We ran r2SCAN on YSc2InN4 (Pmmm) (remark: doubtful) and found that its harmonic average of the effective mass of holes over crystal directions is 0.592 m_e.
We ran PBEsol+D3(BJ) on ZnSb2 (Pna2_1) (remark: doubtful: it includes the strain energy of another functional's geometry) and found that its ΔHf is 0.1 eV per atom.
When TiSi2C3 (P3m1) ((10-10) in-plane biaxial strain of +0.5%) is calculated with PET-OMAD-S+D3(BJ) (machine-learned potential), the strain energy per atom is 0.745 meV per atom and the mean in-plane stress σ∥ (positive = tensile) is 2.188 GPa.
We ran SevenNet-0 (machine-learned potential) on CdHg5S4Te2 (P3m1) and found that its bulk modulus is 40 GPa.
We ran r2SCAN on Si2CGe (Fmm2) (ε_[001] = -1.6%, uniaxial) and found that its unit-cell edge length a is 3.503 angstrom, its unit cell dimension b is 8.892 angstrom, its unit-cell parameter c is 8.332 angstrom, its calculated density is 3.604 g/cm3, its average nearest-neighbor distance is 1.953 angstrom and its shortest bond length from Si to its first coordination sphere is 1.921 angstrom.
We ran mBEEF on SiO2 (Cc) ((010) plane strained biaxially by +1.6%, remaining dimensions unchanged) and found that its strain energy per atom is 1.671 meV per atom and its mean in-plane stress σ∥ (positive = tensile) is 1.517 GPa.
We ran GLLB-SC on Mg2SeTe (P3m1) and found that its calculated band gap is 3.7 eV.
When Ba2SrZn2 (P-3m1) is calculated with MACE-MPA-0 (machine-learned potential), the ΔHf is -0.1 eV per atom.
We ran LDA on RhAl (P4/mmm) and found that its ΔHf is -1.1 eV per atom. Measurements on RhAl (Pm-3m) find a formation enthalpy of -212.7 kJ/mol (powder, direct synthesis calorimetry).
When Fe3Ni (P6_3/mmc) is calculated with PBEsol (remark: not the ground state), the electronic density of states near the Fermi level (within about 0.2 eV) is 1.735 states/eV per atom, the spin polarization P close to the Fermi level is 60.08 % and the largest local magnetic moment (spin contribution) is 0.977 μ_B.
When In3AlAs2Sb2 (Cmm2) (ε = +1% along [010], all other strain components zero) is calculated with r2SCAN, the softest optical mode frequency at q = 0 (negative if unstable) is 46.78 cm^-1.
We ran r2SCAN on CoCu5 (P4/mmm) (ε = +2.25% along [001], all other strain components zero) and found that its calculated band gap is 0.0 eV.
When CaAgAl6 (P4/mmm) is calculated with r2SCAN, the phonon-limited basal-plane resistivity at 300 K is 11.68 μΩ·cm, the c-axis electron-phonon resistivity at 300 K is 23.46 μΩ·cm, the electron-phonon interaction constant lambda is 0.224 and the electronic MFP λe (T = 300 K) is 19.49 nm.
We ran LDA (VWN) on Ba2PbSrO4 (Cmmm) (remark: doubtful) and found that its harmonic average of the effective mass of holes over crystal directions is 0.965 m_e.
We ran r2SCAN on LiCuS (P63/mmc) (remark: without LO-TO splitting) and found that its top zone-centre optical mode is 361 cm^-1.
We ran optB88-vdW on α-SnS (Pnma) (under 2 GPa) and found that its calculated lowest direct band-gap energy E_dir is 0.798 eV. Measurements on SnS (orthorhombic alpha, Pnma) at ambient pressure find a smallest direct gap of 1.5 eV.